First-principles data

Formula	Space group	Case	Functional	Remark	Result	observed
ordered Ge₀.₁₂₅Si₀.₈₇₅	#146	Sb replacing Ge (SbGe), 1-in-4 replacement	DFT-PBEsol	-	substitution energy 0.54 eV	-
Sn₃PbSe₄	#221	-	PET-OMAD-S (machine-learned potential)	-	ΔH_f -0.46 eV/atom	-
ZnSb2O4	P42/mbc	neutral Li interstitial, 28-atom cell	DFT-PBE	-	largest displacement of a host atom 0.787 Å	-
LuScSi2O7	C2	Cd substituting for Sc, 1 in 4	RPBE	-	net magnetic moment of the simulation cell (spin only) 0.998 μ_B; maximum spin magnetic moment on a single atom 0.120 μ_B	-
Hg4TeSe3	P-43m	-	PET-OMAD-S (machine-learned potential)	-	compression modulus 47 GPa	-
Na₄MgTe₂Cl₂	#139	-	PET-OMat-S+D3(BJ) (machine-learned potential)	-	ΔH_f -1.31 eV/atom	-
Fe2Ni	P-3m1	-	DFT-PBE	-	cell volume per atom 11.5 Å³ per atom	-
LaNiZnSi	#65	(100)-oriented surface, 10.4 Å thick film	DFT-PBEsol	doubtful: it includes the strain energy of another functional's geometry	γ_surf 1.48 J/m2	-
CaCd3	Pm-3m	(111) surface, 10.5 Å film	DFT-r2SCAN	-	average DOS within approximately ±0.2 eV of the Fermi level 0.554 states/eV per atom	-
WSSe	#12	2D sheet, 1-layer	rev-vdW-DF2	-	E_vac − E_CBM 3.83 eV	-
magnesium metagermanate (MgGeO₃)	#12	-	DFT-PBE	-	cell volume per atom 10.9 Å³ per atom	MgGeO3 (C2/c): volume 10.88 Å³/atom (293 K, diffraction)
FeCo₃PtNi₃	#115	Cu replacing Co (CuCo) (next to 4 Co, 4 Ni and 4 Pt), 1-in-12 replacement	SevenNet-l3i5 (machine-learned potential)	-	substitution energy -0.04 eV	-